DFT results

Calculations on Fr2AgBr6 (Fm-3m) with PET-MAD-S 1.6 (machine-learned potential) yield an average volume per atom of 34.3 Å^3/atom.
Calculations on D0a TiCu3 with MACE-MPA-0 (machine-learned potential) yield an average volume per atom of 13.1 Å^3/atom.
Experimentally, Sr2MnWO6 (P21/c) has a volume of 12.92 Å³/atom (diffraction). Calculations on Sr2MnWO6 (P21/c, monoclinic) with DFT-r2SCAN (remark: not the ground state) yield an average volume per atom of 12.9 Å^3/atom.
With GFN1-xTB (tight binding), we obtain for In4AlP4As (R3m) (+1% biaxial strain in the (11-20) plane) an average volume per atom of 25.9 Å^3/atom.
With HSEsol, we obtain for FeIn3 (P42/mnm, tetragonal) (remark: doubtful: a missing or small moment may come from starting with too little spin, or none) an average volume per atom of 19.9 Å^3/atom.
With rev-vdW-DF2, we obtain for silver trifluoride (C2/m, monoclinic) an average volume per atom of 14.9 Å^3/atom.
Calculations on Pb3SeTe2 (Cmmm, orthorhombic) (P = 6 GPa) with GFN1-xTB (tight binding) yield an average volume per atom of 23.4 Å^3/atom.
Calculations on PbTiAs2O8 (C2/m, monoclinic) with DFT-r2SCAN yield an average volume per atom of 14.0 Å^3/atom.
Calculations on TiGa7 (Fm-3m, cubic) ((001) in-plane biaxial strain of +1%) with DFT-r2SCAN yield an average volume per atom of 16.7 Å^3/atom.
With MACE-MPA-0 (machine-learned potential), we obtain for SrMg5P4 (P-3m1, trigonal) an average volume per atom of 21.3 Å^3/atom.
With r²SCAN-L, we obtain for Fe6GaSi (P-6m2, hexagonal) an average volume per atom of 11.6 Å^3/atom.
With Stillinger-Weber (force field), we obtain for Hg4Se3Te (R3m) (-2% biaxial strain in the (0001) plane) an average volume per atom of 28.8 Å^3/atom.
With DFT-r2SCAN, we obtain for Ge2Si3 (Imma, orthorhombic) ((010) in-plane biaxial strain of +2%) an average volume per atom of 21.7 Å^3/atom.
With MACE-MPA-0 (machine-learned potential), we obtain for Au2InSn (R3m, rhombohedral) an average volume per atom of 24.0 Å^3/atom.
With DFT-PBEsol, we obtain for Ru4Ag2CuNi5 (Cm, monoclinic) (Cm chemical order, 44% hetero-pairs) an average volume per atom of 12.7 Å^3/atom.
Calculations on Nb5V2 (I4/mmm, tetragonal) with SevenNet-l3i5 (machine-learned potential) yield an average volume per atom of 16.9 Å^3/atom.
Calculations on BaBF5 (Pmn21, orthorhombic) with DFT-PBEsol yield an average volume per atom of 13.4 Å^3/atom.
With r²SCAN+D3(BJ), we obtain for CBr4N2S3 (Pna21) (at 2 GPa) an average volume per atom of 21.2 Å^3/atom.
With DFT-r2SCAN, we obtain for InGa2AlSb4 (C2, monoclinic) an average volume per atom of 30.5 Å^3/atom.
Calculations on CaCoF5 (C2/m) (-1% biaxial strain in the (001) plane) with DFT-r2SCAN yield an average volume per atom of 14.3 Å^3/atom.
With DFT-r2SCAN, we obtain for ZrTiGe2O8 (I-4, tetragonal) ((001) in-plane biaxial strain of +1.2%) an average volume per atom of 10.1 Å^3/atom.
Calculations on RePd4Ag (Pmmm, orthorhombic) with BEEF-vdW yield an average volume per atom of 15.8 Å^3/atom.
Calculations on BaSrO4 (C2/m) (at 12 GPa) with DFT-PBEsol yield an average volume per atom of 13.4 Å^3/atom.
Calculations on boron subphosphide (R-3m, rhombohedral) with PBEsol+D3(BJ) yield an average volume per atom of 8.5 Å^3/atom.